{"formula": "CaPd2Au4", "sg": "I4/mmm, no. 139", "case": "point defect Zn_Au, 1 in 16", "xc": "r²SCAN", "a-axis length [angstrom]": 6.913, "lattice parameter c [angstrom]": 5.389, "average distance from the dopant site to its 9 nearest neighbors [angstrom]": 2.777, "ΔV_atom/V_atom [%]": -0.693}
{"formula": "PtAu3", "sg": "P-6m2, no. 187", "xc": "r²SCAN", "a-axis length [angstrom]": 2.834, "lattice parameter c [angstrom]": 9.739}
{"formula": "Hf5Ge3", "sg": "P63/mcm, no. 193", "xc": "r²SCAN", "a-axis length [angstrom]": 7.956, "lattice parameter c [angstrom]": 5.533, "experiment": "a = 7.938, c = 5.549 Å"}
{"formula": "Ca2AgCu4Ga3", "sg": "C222, no. 21", "case": "point defect Al_Ga (5-fold site), 1 in 9", "xc": "r²SCAN", "a-axis length [angstrom]": 5.928, "cell parameter along the b axis [angstrom]": 5.821, "lattice parameter c [angstrom]": 10.34, "average distance from the dopant site to its 5 nearest neighbors [angstrom]": 2.472, "ΔV_atom/V_atom [%]": 0.191}